crystal; symmetry; observed; theory; shear modulus [GPa]; elastic modulus (E) [GPa]
TlY2O3Cl3; P-3m1; -; r2SCAN+rVV10; 19; 50
Li3BN2; P4_2/mnm, No. 136; -; GGA-PBE; 47.5; 116
WCa3O6; P2_1/c, No. 14; -; r²SCAN; 70; 177
C40 NbSi2; P6_422, No. 181; shear modulus = 153.2 GPa (single crystal, resonant ultrasound spectroscopy), Young's modulus = 362 GPa; GGA-PBE; 141; 333